Simulation summary

rock-salt zirconium(IV) carbide; SCAN; D(E) averaged from about 0.2 eV below to about 0.2 eV above E<sub>F</sub> 0.133 states/eV per atom
K3NaCr2O8 (P-3m1), at 1.5 GPa; PET-OMat-S (machine-learned potential); cell volume per atom 15.9 A^3/atom [experimental value: K3NaCr2O8 (P-3m1) at ambient pressure: volume = 15.97 Å³/atom (diffraction)]